Task: estimate the AM05 result for KLiNb₂O₆ (space group #146) (remark: doubtful).
Answer: hole mass (harmonic mean over directions) 1.596 m_e

Q: What does GGA-PBEsol give for cubic FeO₃Sr (+4.5% uniaxial deformation along [001])?
A: The calculated band gap is 0.0 eV.
Experiment gives FeO3Sr (Pm-3m) a band gap of 0.0 eV (film, ellipsometry).

Task: estimate the GFN1-xTB (tight binding) result for S₂Ti (space group #87).
Answer: calculated smallest direct gap 0.436 eV

Q: What does HSE give for Ag₂S₃Si (space group #15)?
A: The calculated smallest direct gap is 2.155 eV.